Computed values

AlMnY [P4/nmm], using the YMnSi cell parameters by PW91 => magnetic moment 0.68 Bohr magnetons per atom
NbTaGe [P3m1] by PBE => bulk modulus B 156 GPa
MoW2O9 [P-3m1], ε_biax = -1.2% in the (11-20) plane by PBEsol => energy difference ΔE with respect to the unstrained lattice 5.460 meV per atom, half-trace of the in-plane stress tensor (compression negative) -5.188 GPa
SnO2 [P63mc], ε_biax = +1.5% in the (0001) plane by LDA => atomic volume 12.5 Å³/atom [measured: unstrained SnO2 (P42/mnm): volume = 11.97 Å³/atom (diffraction)]
wurtzite MgTe [P63mc], +1.6% uniaxial strain along [0001] by PBE => lowest optical phonon frequency at Γ (imaginary shown as negative) 40.08 cm⁻¹, mean high-frequency relative permittivity 5.542, long-wavelength refractive index n∞ averaged over polarisation directions 2.354, signed birefringence (nε − nω) 0.028
Ti4HfN5 [I4/m], ε_biax = -4.5% in the (100) plane by PBEsol => density of states N(E) averaged over approximately EF ± 0.2 eV 0.395 states/eV per atom, energy difference ΔE with respect to the unstrained lattice 93.60 meV per atom, half-trace of the in-plane stress tensor (compression negative) -36.28 GPa
MoSe2, two-dimensional (2D) nanosheet by PBE => formation energy -0.64 eV per atom
Sn4SeSTe2 [P2/m] by PBE => atomic volume 29.9 Å³/atom
AlB4P5 [Cm] by PET-OMAD-S (machine-learned potential) (remark: doubtful: the cell isn't fully relaxed) => formation energy -0.33 eV per atom
zinc-blende MgSe by r²SCAN => formation energy -1.47 eV per atom [measured: MgSe (NaCl type (B1), Fm-3m): formation enthalpy = -272 kJ/mol (298 K)]
Y3Mn3Ga [Cmcm] by PBE => atomic volume 20.6 Å³/atom
Ca2SrF6 [P-3m1] by PET-MAD-S 1.6 (machine-learned potential) => atomic volume 14.4 Å³/atom